Simulation summary

Q: What does r²SCAN give for monoclinic Sc$_3$Ga$_4$Al$_2$ (No. 12)?
A: The bare plasma frequency ω$_{pl}$ is 3.41 eV, the rms band velocity at the Fermi level is 4.61 ×10⁵ m/s, the ρ$_{0λ}$ product is 21.6 ×10⁻¹⁶ Ω m², the lowest plasma frequency ω$_p$ is 3.24 eV, the plasma frequency along the direction where it is highest is 3.68 eV and the product of resistivity and electron mean free path along the most favourable axis is 18.8 ×10⁻¹⁶ Ω m².

Task: estimate the r²SCAN result for orthorhombic IrInSn$_2$ (No. 63).
Answer: bare plasma frequency ω$_{pl}$ 3.23 eV, rms band velocity at the Fermi level 5.16 ×10⁵ m/s, ρ$_{0λ}$ product 29.1 ×10⁻¹⁶ Ω m², lowest plasma frequency ω$_p$ 2.47 eV, plasma frequency along the direction where it is highest 3.88 eV and product of resistivity and electron mean free path along the most favourable axis 23.7 ×10⁻¹⁶ Ω m²

Task: estimate the r²SCAN result for orthorhombic MnZnB (No. 63).
Answer: bare plasma frequency ω$_{pl}$ 4.27 eV, rms band velocity at the Fermi level 4.64 ×10⁵ m/s, ρ$_{0λ}$ product 12.9 ×10⁻¹⁶ Ω m², lowest plasma frequency ω$_p$ 3.02 eV, plasma frequency along the direction where it is highest 5.13 eV and product of resistivity and electron mean free path along the most favourable axis 9.38 ×10⁻¹⁶ Ω m²

Task: estimate the r²SCAN result for tetragonal LiPu$_4$Tl$_5$ (No. 123).
Answer: bare plasma frequency ω$_{pl}$ 2.44 eV, rms band velocity at the Fermi level 2.54 ×10⁵ m/s, ρ$_{0λ}$ product 26.3 ×10⁻¹⁶ Ω m², lowest plasma frequency ω$_p$ 1.31 eV, plasma frequency along the direction where it is highest 2.85 eV and product of resistivity and electron mean free path along the most favourable axis 20.0 ×10⁻¹⁶ Ω m²

Q: What does r2SCAN+rVV10 give for monoclinic LaY$_2$ScTe$_4$ (No. 10)?
A: The bare plasma frequency ω$_{pl}$ is 4.79 eV, the rms band velocity at the Fermi level is 6.23 ×10⁵ m/s, the ρ$_{0λ}$ product is 14.1 ×10⁻¹⁶ Ω m², the lowest plasma frequency ω$_p$ is 4.76 eV, the plasma frequency along the direction where it is highest is 4.83 eV and the product of resistivity and electron mean free path along the most favourable axis is 13.7 ×10⁻¹⁶ Ω m².

Task: estimate the r²SCAN result for orthorhombic Cr$_2$RhPt (No. 25).
Answer: bare plasma frequency ω$_{pl}$ 3.87 eV, rms band velocity at the Fermi level 3.34 ×10⁵ m/s, ρ$_{0λ}$ product 12.0 ×10⁻¹⁶ Ω m², lowest plasma frequency ω$_p$ 3.67 eV, plasma frequency along the direction where it is highest 3.99 eV and product of resistivity and electron mean free path along the most favourable axis 11.4 ×10⁻¹⁶ Ω m²

Q: What does r²SCAN give for tetragonal HfPdAl$_2$ (No. 123)?
A: The bare plasma frequency ω$_{pl}$ is 4.85 eV, the rms band velocity at the Fermi level is 7.32 ×10⁵ m/s, the ρ$_{0λ}$ product is 15.9 ×10⁻¹⁶ Ω m², the lowest plasma frequency ω$_p$ is 4.75 eV, the plasma frequency along the direction where it is highest is 5.06 eV and the product of resistivity and electron mean free path along the most favourable axis is 15.8 ×10⁻¹⁶ Ω m².

Task: estimate the r2SCAN+rVV10 result for monoclinic La$_6$Si$_2$SbTe$_3$ (No. 12).
Answer: bare plasma frequency ω$_{pl}$ 2.55 eV, rms band velocity at the Fermi level 5.89 ×10⁵ m/s, ρ$_{0λ}$ product 46.1 ×10⁻¹⁶ Ω m², lowest plasma frequency ω$_p$ 2.20 eV, plasma frequency along the direction where it is highest 2.84 eV and product of resistivity and electron mean free path along the most favourable axis 38.8 ×10⁻¹⁶ Ω m²

Task: estimate the r²SCAN result for Ca2Zn3Al4Sn (P-4m2).
Answer: bare plasma frequency ω$_{pl}$ 4.69 eV, rms band velocity at the Fermi level 9.10 ×10⁵ m/s, ρ$_{0λ}$ product 21.8 ×10⁻¹⁶ Ω m², lowest plasma frequency ω$_p$ 2.03 eV, plasma frequency along the direction where it is highest 5.56 eV and product of resistivity and electron mean free path along the most favourable axis 15.8 ×10⁻¹⁶ Ω m²

Task: estimate the r²SCAN result for tetragonal La$_3$AgAl$_2$ (No. 123).
Answer: bare plasma frequency ω$_{pl}$ 3.28 eV, rms band velocity at the Fermi level 4.67 ×10⁵ m/s, ρ$_{0λ}$ product 23.6 ×10⁻¹⁶ Ω m², lowest plasma frequency ω$_p$ 3.26 eV, plasma frequency along the direction where it is highest 3.32 eV and product of resistivity and electron mean free path along the most favourable axis 22.3 ×10⁻¹⁶ Ω m²

Q: What does r²SCAN give for monoclinic CaY$_5$ (No. 8)?
A: The bare plasma frequency ω$_{pl}$ is 1.78 eV, the rms band velocity at the Fermi level is 2.22 ×10⁵ m/s, the ρ$_{0λ}$ product is 36.7 ×10⁻¹⁶ Ω m², the lowest plasma frequency ω$_p$ is 0.87 eV, the plasma frequency along the direction where it is highest is 2.29 eV and the product of resistivity and electron mean free path along the most favourable axis is 23.1 ×10⁻¹⁶ Ω m².

Task: estimate the r²SCAN result for trigonal AcRhRuO$_6$ (No. 149).
Answer: bare plasma frequency ω$_{pl}$ 0.44 eV, rms band velocity at the Fermi level 0.94 ×10⁵ m/s, ρ$_{0λ}$ product 263 ×10⁻¹⁶ Ω m², lowest plasma frequency ω$_p$ 0.38 eV, plasma frequency along the direction where it is highest 0.47 eV and product of resistivity and electron mean free path along the most favourable axis 234 ×10⁻¹⁶ Ω m²

Q: What does r2SCAN+rVV10 give for monoclinic Nb$_2$PdSe$_6$ (No. 12)?
A: The bare plasma frequency ω$_{pl}$ is 1.83 eV, the rms band velocity at the Fermi level is 4.05 ×10⁵ m/s, the ρ$_{0λ}$ product is 64.1 ×10⁻¹⁶ Ω m², the lowest plasma frequency ω$_p$ is 0.44 eV, the plasma frequency along the direction where it is highest is 2.92 eV and the product of resistivity and electron mean free path along the most favourable axis is 26.7 ×10⁻¹⁶ Ω m².

Task: estimate the r²SCAN result for monoclinic Y$_2$Co$_2$Sn (No. 15).
Answer: bare plasma frequency ω$_{pl}$ 1.91 eV, rms band velocity at the Fermi level 2.56 ×10⁵ m/s, ρ$_{0λ}$ product 39.2 ×10⁻¹⁶ Ω m², lowest plasma frequency ω$_p$ 1.79 eV, plasma frequency along the direction where it is highest 2.01 eV and product of resistivity and electron mean free path along the most favourable axis 36.3 ×10⁻¹⁶ Ω m²

Task: estimate the r²SCAN result for Ca6PdSi2 (P-62m).
Answer: bare plasma frequency ω$_{pl}$ 1.49 eV, rms band velocity at the Fermi level 1.65 ×10⁵ m/s, ρ$_{0λ}$ product 42.9 ×10⁻¹⁶ Ω m², lowest plasma frequency ω$_p$ 1.17 eV, plasma frequency along the direction where it is highest 1.98 eV and product of resistivity and electron mean free path along the most favourable axis 34.0 ×10⁻¹⁶ Ω m²

Task: estimate the r²SCAN result for Cu4Au5Al (P4/mmm).
Answer: bare plasma frequency ω$_{pl}$ 7.25 eV, rms band velocity at the Fermi level 10.3 ×10⁵ m/s, ρ$_{0λ}$ product 10.1 ×10⁻¹⁶ Ω m², lowest plasma frequency ω$_p$ 7.02 eV, plasma frequency along the direction where it is highest 7.37 eV and product of resistivity and electron mean free path along the most favourable axis 9.42 ×10⁻¹⁶ Ω m²

Q: What does r²SCAN give for orthorhombic ScPtSi (No. 62)?
A: The bare plasma frequency ω$_{pl}$ is 3.87 eV, the rms band velocity at the Fermi level is 5.17 ×10⁵ m/s, the ρ$_{0λ}$ product is 17.8 ×10⁻¹⁶ Ω m², the lowest plasma frequency ω$_p$ is 3.02 eV, the plasma frequency along the direction where it is highest is 5.10 eV and the product of resistivity and electron mean free path along the most favourable axis is 10.1 ×10⁻¹⁶ Ω m².

Q: What does r²SCAN give for tetragonal Cu$_2$AuAsSe$_4$ (No. 121)?
A: The bare plasma frequency ω$_{pl}$ is 1.31 eV, the rms band velocity at the Fermi level is 3.19 ×10⁵ m/s, the ρ$_{0λ}$ product is 95.9 ×10⁻¹⁶ Ω m², the lowest plasma frequency ω$_p$ is 1.28 eV, the plasma frequency along the direction where it is highest is 1.32 eV and the product of resistivity and electron mean free path along the most favourable axis is 93.9 ×10⁻¹⁶ Ω m².

Task: estimate the r²SCAN result for rhombohedral Ni$_3$Zn$_3$Ge (No. 166).
Answer: bare plasma frequency ω$_{pl}$ 5.24 eV, rms band velocity at the Fermi level 5.55 ×10⁵ m/s, ρ$_{0λ}$ product 10.6 ×10⁻¹⁶ Ω m², lowest plasma frequency ω$_p$ 5.21 eV, plasma frequency along the direction where it is highest 5.31 eV and product of resistivity and electron mean free path along the most favourable axis 10.3 ×10⁻¹⁶ Ω m²

Q: What does r²SCAN give for CaEuRh2In4 (Amm2)?
A: The bare plasma frequency ω$_{pl}$ is 3.64 eV, the rms band velocity at the Fermi level is 4.49 ×10⁵ m/s, the ρ$_{0λ}$ product is 17.8 ×10⁻¹⁶ Ω m², the lowest plasma frequency ω$_p$ is 2.88 eV, the plasma frequency along the direction where it is highest is 4.31 eV and the product of resistivity and electron mean free path along the most favourable axis is 11.9 ×10⁻¹⁶ Ω m².

Task: estimate the r2SCAN+rVV10 result for K4Ce3HfSe8 (R-3m).
Answer: bare plasma frequency ω$_{pl}$ 1.05 eV, rms band velocity at the Fermi level 1.65 ×10⁵ m/s, ρ$_{0λ}$ product 77.8 ×10⁻¹⁶ Ω m², lowest plasma frequency ω$_p$ 0.88 eV, plasma frequency along the direction where it is highest 1.13 eV and product of resistivity and electron mean free path along the most favourable axis 67.2 ×10⁻¹⁶ Ω m²

Q: What does r²SCAN give for tetragonal Sc$_2$RuGe (No. 123)?
A: The bare plasma frequency ω$_{pl}$ is 4.73 eV, the rms band velocity at the Fermi level is 7.02 ×10⁵ m/s, the ρ$_{0λ}$ product is 16.0 ×10⁻¹⁶ Ω m², the lowest plasma frequency ω$_p$ is 3.93 eV, the plasma frequency along the direction where it is highest is 6.03 eV and the product of resistivity and electron mean free path along the most favourable axis is 10.2 ×10⁻¹⁶ Ω m².

Task: estimate the r2SCAN+rVV10 result for orthorhombic LaSn$_2$Bi$_2$ (No. 63).
Answer: bare plasma frequency ω$_{pl}$ 4.92 eV, rms band velocity at the Fermi level 6.88 ×10⁵ m/s, ρ$_{0λ}$ product 15.4 ×10⁻¹⁶ Ω m², lowest plasma frequency ω$_p$ 3.88 eV, plasma frequency along the direction where it is highest 5.53 eV and product of resistivity and electron mean free path along the most favourable axis 12.8 ×10⁻¹⁶ Ω m²

Q: What does r2SCAN+rVV10 give for monoclinic La$_3$CTe$_2$ (No. 15)?
A: The bare plasma frequency ω$_{pl}$ is 2.54 eV, the rms band velocity at the Fermi level is 4.09 ×10⁵ m/s, the ρ$_{0λ}$ product is 32.3 ×10⁻¹⁶ Ω m², the lowest plasma frequency ω$_p$ is 2.18 eV, the plasma frequency along the direction where it is highest is 2.71 eV and the product of resistivity and electron mean free path along the most favourable axis is 29.0 ×10⁻¹⁶ Ω m².

Q: What does r2SCAN+rVV10 give for monoclinic Rb$_2$ThPuSe$_4$ (No. 10)?
A: The bare plasma frequency ω$_{pl}$ is 0.82 eV, the rms band velocity at the Fermi level is 1.70 ×10⁵ m/s, the ρ$_{0λ}$ product is 142 ×10⁻¹⁶ Ω m², the lowest plasma frequency ω$_p$ is 0.34 eV, the plasma frequency along the direction where it is highest is 0.99 eV and the product of resistivity and electron mean free path along the most favourable axis is 93.9 ×10⁻¹⁶ Ω m².

Q: What does r²SCAN give for orthorhombic Hf$_2$Zr$_3$In (No. 26)?
A: The bare plasma frequency ω$_{pl}$ is 2.22 eV, the rms band velocity at the Fermi level is 2.11 ×10⁵ m/s, the ρ$_{0λ}$ product is 23.1 ×10⁻¹⁶ Ω m², the lowest plasma frequency ω$_p$ is 1.97 eV, the plasma frequency along the direction where it is highest is 2.64 eV and the product of resistivity and electron mean free path along the most favourable axis is 16.5 ×10⁻¹⁶ Ω m².

Q: What does r²SCAN give for triclinic CePa$_9$O$_{20}$ (No. 2)?
A: The bare plasma frequency ω$_{pl}$ is 0.27 eV, the rms band velocity at the Fermi level is 0.61 ×10⁵ m/s, the ρ$_{0λ}$ product is 456 ×10⁻¹⁶ Ω m², the lowest plasma frequency ω$_p$ is 0.14 eV, the plasma frequency along the direction where it is highest is 0.38 eV and the product of resistivity and electron mean free path along the most favourable axis is 251 ×10⁻¹⁶ Ω m².

Task: estimate the r2SCAN+rVV10 result for orthorhombic TaTe$_2$ (tantalum ditelluride) (No. 42).
Answer: bare plasma frequency ω$_{pl}$ 0.56 eV, rms band velocity at the Fermi level 1.97 ×10⁵ m/s, ρ$_{0λ}$ product 373 ×10⁻¹⁶ Ω m², lowest plasma frequency ω$_p$ 0.24 eV, plasma frequency along the direction where it is highest 0.77 eV and product of resistivity and electron mean free path along the most favourable axis 274 ×10⁻¹⁶ Ω m²
Measurements on TaTe2 (C2/m) find a plasma energy of 2.83 eV (in the basal plane, 300 K, ab-plane reflectance).

Task: estimate the r²SCAN result for orthorhombic Y$_3$MgIr$_3$Zn$_2$ (No. 38).
Answer: bare plasma frequency ω$_{pl}$ 3.47 eV, rms band velocity at the Fermi level 4.47 ×10⁵ m/s, ρ$_{0λ}$ product 20.2 ×10⁻¹⁶ Ω m², lowest plasma frequency ω$_p$ 3.30 eV, plasma frequency along the direction where it is highest 3.58 eV and product of resistivity and electron mean free path along the most favourable axis 17.3 ×10⁻¹⁶ Ω m²

Q: What does r²SCAN give for tetragonal BaAu$_2$ZnSn (No. 119)?
A: The bare plasma frequency ω$_{pl}$ is 4.48 eV, the rms band velocity at the Fermi level is 7.04 ×10⁵ m/s, the ρ$_{0λ}$ product is 18.6 ×10⁻¹⁶ Ω m², the lowest plasma frequency ω$_p$ is 3.67 eV, the plasma frequency along the direction where it is highest is 4.83 eV and the product of resistivity and electron mean free path along the most favourable axis is 15.4 ×10⁻¹⁶ Ω m².

Task: estimate the r2SCAN+rVV10 result for monoclinic PdZr$_2$Se$_6$ (No. 12).
Answer: bare plasma frequency ω$_{pl}$ 2.25 eV, rms band velocity at the Fermi level 3.55 ×10⁵ m/s, ρ$_{0λ}$ product 37.1 ×10⁻¹⁶ Ω m², lowest plasma frequency ω$_p$ 0.38 eV, plasma frequency along the direction where it is highest 3.32 eV and product of resistivity and electron mean free path along the most favourable axis 18.1 ×10⁻¹⁶ Ω m²

Q: What does r²SCAN give for orthorhombic RhGaGe (No. 46)?
A: The bare plasma frequency ω$_{pl}$ is 5.98 eV, the rms band velocity at the Fermi level is 7.05 ×10⁵ m/s, the ρ$_{0λ}$ product is 10.6 ×10⁻¹⁶ Ω m², the lowest plasma frequency ω$_p$ is 5.03 eV, the plasma frequency along the direction where it is highest is 6.43 eV and the product of resistivity and electron mean free path along the most favourable axis is 9.24 ×10⁻¹⁶ Ω m².